La3FeGe (P4mm) / AM05 / cell volume per atom 26.5 Å³ per atom
In2SnBr2I2 (C2/m, #12) / SevenNet-l3i5 (machine-learned potential) / cell volume per atom 40.5 Å³ per atom
SnGe3Se2STe (Pm) / rVV10 / cell volume per atom 27.0 Å³ per atom
MgZnO2 (magnesium zinc oxide) (P4/mmm, #123), ε_[110] = -1.5%, uniaxial / LDA / cell volume per atom 9.1 Å³ per atom
indium(II) bromide (InBr2) (C2/m, #12) / r²SCAN+D3(BJ) / cell volume per atom 35.4 Å³ per atom
In4P3As (P-43m) / r2SCAN / cell volume per atom 26.4 Å³ per atom
intermetallic LaAg3Au (Imm2, #44) / PBEsol / cell volume per atom 21.0 Å³ per atom
Hf4PtPd (P4/mmm), -1.2% uniaxial strain along [001] / TM / cell volume per atom 18.8 Å³ per atom
NaLi3Se2 (sodium lithium selenide) (P-4m2, #115) / r²SCAN+D3(BJ) / cell volume per atom 19.6 Å³ per atom
intermetallic LaAg2Al2 (I4/mmm, #139), at 6 GPa / OFR2 / cell volume per atom 19.7 Å³ per atom
Zr2N2Se (P63/mmc, #194), +0.5% equibiaxial strain in (0001) / HSE06 / cell volume per atom 15.2 Å³ per atom
caesium bismuth bromide perovskite, -1.5% equibiaxial strain in (0001) / r2SCAN / cell volume per atom 38.9 Å³ per atom; vs measured: unstrained Cs3Bi2Br9 (P-3m1): volume = 38.79 Å³/atom (diffraction)
In3Ga2P2Sb3 (R3m, #160) / LDA / cell volume per atom 27.9 Å³ per atom
Zn2SnSe4 (zinc tin selenide) (P-42m, #111) / r²SCAN+D3(BJ)-ATM / cell volume per atom 25.1 Å³ per atom
BaCa2Zn3O3S3 (R3, #146) / r2SCAN / cell volume per atom 18.4 Å³ per atom
rock-salt gallium monotelluride, +0.75% equibiaxial strain in (001) / r2SCAN / cell volume per atom 25.4 Å³ per atom; vs measured: unstrained GaTe (C2/m): volume = 29.94 Å³/atom (diffraction)